DFT results

HfSiCSn (P3m1, #156) by rVV10 -> energy of formation 0.4 eV per atom
RhSi (P2_1/c, #14), -0.5% equibiaxial strain in (100) by GGA-PBE -> energy relative to the unstrained cell 0.819 meV/atom, mean in-plane stress, positive in tension -1.844 GPa
cubic perovskite HfPbO3, Pmmm prior to relaxation by rSCAN -> energy relative to the Pm-3m structure 0.00 meV/atom
PbCuLiN2 (P-4m2, #115) by PET-OMat-S (machine-learned potential) -> volume 13 Å³ per atom
cubic K3Sb by MACE-MPA-0 (machine-learned potential) -> lowest optical phonon at the zone centre (negative if imaginary) 65.24 cm⁻¹
InGa3Se2S2 (P3m1) by PBE+D3(BJ) -> energy of formation -0.6 eV per atom
FeGeO3 (C2/c, #15) by DFT-LDA -> density of states within about 0.4 eV of the Fermi level 0.178 states/eV per atom, spin polarisation near the Fermi level -95.94 %, largest spin moment on one atom 3.694 μB
2H-SiC (P6_3mc, #186), -2% equibiaxial strain in (11-20) by GGA-PBEsol -> lowest optical phonon at the zone centre (negative if imaginary) 247.6 cm⁻¹
WCaBa2O6 (I4/m, #87) by PET-OMAD-S (machine-learned potential) -> bulk modulus 117 GPa
zincblende GaP, using the AlP cell parameters by HSE06@PBE -> theoretical band gap 2.3 eV [observed: unstrained GaP (F-43m): band gap = 2.26 eV (300 K)]
PtSnTaS6 (P3m1, #156) by rev-vdW-DF2 -> lattice constant a 3.537 Å, lattice constant c 16.94 Å, density 6.217 g/cm³, mean distance to the nearest neighbour 2.486 Å, shortest distance from Sn to its first shell of neighbours 2.555 Å, longest distance from Sn to its first shell of neighbours 2.556 Å
Ge2ZrSnO6 (R3m, #160), -1% equibiaxial strain in (10-10) by LAK -> energy relative to the unstrained cell 1.933 meV/atom, mean in-plane stress, positive in tension -1.849 GPa
VHfO4 (P-42_1m, #113), +2% (001) biaxial strain, out-of-plane dimension fixed by GGA-PBEsol -> mean distance to the nearest neighbour 1.955 Å, shortest distance from Hf to its first shell of neighbours 2.071 Å, longest distance from Hf to its first shell of neighbours 2.127 Å
SnSi3O8 (Immm, #71) by GGA-PBEsol -> lowest optical phonon at the zone centre (negative if imaginary) 120.4 cm⁻¹, mean electronic relative permittivity 3.732, long-wavelength refractive index (mean over directions) 1.932
Cd2STe (R3m) by Stillinger-Weber (force field) -> shear modulus (Hill average) 26.17 GPa, Young's modulus (Hill average) 66.59 GPa, elastic constant C11 81.96 GPa, elastic constant C12 30.46 GPa, elastic constant C13 29.95 GPa, elastic constant C33 94.60 GPa
rutile NiF2 (P42/mnm), -2.4% biaxial strain in the (001) plane by GGA-PBEsol -> net moment 0.0 μB per atom
NbTaK6Se8 (R3, #146) by r2SCAN meta-GGA -> mean electron mass 1.17 electron masses
ZnMg3S2Se2 (I4/mmm, #139) by HSE06@PBE -> theoretical band gap 0.9 eV
ZrHf3C2N2 (Pm, #6), [001] axis strained uniaxially by -0.5% by MACE-MPA-0 (machine-learned potential) -> energy relative to the unstrained cell 0.422 meV/atom, uniaxial stress, positive in tension -2.231 GPa
SnSiO4 (C222_1, #20), [100] axis strained uniaxially by +1.6% by SevenNet-l3i5 (machine-learned potential) -> energy relative to the unstrained cell 0.228 meV/atom, uniaxial stress, positive in tension 0.263 GPa
TiCe2O6 (P-3m1, #164) by MACE-MPA-0+D3(BJ) (machine-learned potential) -> energy of formation -3.4 eV per atom
Zn2PI (P3m1, #156) by GGA-PBEsol -> mean electron mass 0.18 electron masses
β-K2CO3 by r2SCAN meta-GGA -> shortest distance from O to its first shell of neighbours 1.297 Å, longest distance from O to its first shell of neighbours 1.297 Å
PbCdAu3 (P3m1, #156) by GGA-PBEsol -> volume 22 Å³ per atom